Calculated properties

GGA-PBE run on Ho8CoIn3 in P63mc finished: volume per atom = 26.8 Å^3/atom
r²SCAN run on In2PSb in P3m1, on the lattice of In2AsSb (remark: doubtful) finished: density of electronic states g(E) within roughly 0.2 eV on either side of the Fermi level = 0.033 states/eV per atom
GGA-PBEsol run on TaSe2, 2D form finished: workfunction = 4.71 eV
LDA run on HgZnPI in Pmm2, (001) in-plane biaxial strain of +2% finished: volume per atom = 27.4 Å^3/atom
GGA-PBEsol run on perovskite MgGeO3 in Pnma, +1% biaxial strain in the (001) plane, other dimensions held finished: theoretical E_g = 2.91 eV [observed: unstrained MgGeO3 (Pbca): optical gap 5.68 eV (polycrystal, 295 K, diffuse reflectance)]
GGA-PBEsol run on anti-Ruddlesden-Popper Ca4Sb2O (remark: without LO-TO splitting) finished: highest optical phonon frequency at Γ = 342 cm^-1
GGA-PBE run on ScLaAl2O6 in P-3m1 finished: θ_D from elastic constants = 558.4 K
PW91 run on InCrO3 in Pna2_1, (100) in-plane biaxial strain of +0.8% finished: theoretical E_g = 0.60 eV
GGA-PBEsol run on Li6AsPO8 in P23 finished: electron effective mass = 0.62 m_0
GGA-PBE run on Cu3VSe2S2 in Cmm2, -2.4% biaxial strain in the (010) plane finished: electron effective mass = 1.47 m_0
GGA-PBE run on Cd2AlIn3O8 in R-3m, (0001) in-plane biaxial strain of +1.2% (remark: doubtful) finished: hole effective mass (harmonic mean over directions) = 1.670 m_0
GGA-PBEsol run on Pt3Cd3Sn2 in Pm, (001) in-plane biaxial strain of -2% finished: longest Pt–X distance (X = first-shell neighbor) = 3.643 Å, perpendicular strain ε_⊥ along the (001) normal = 4.047 %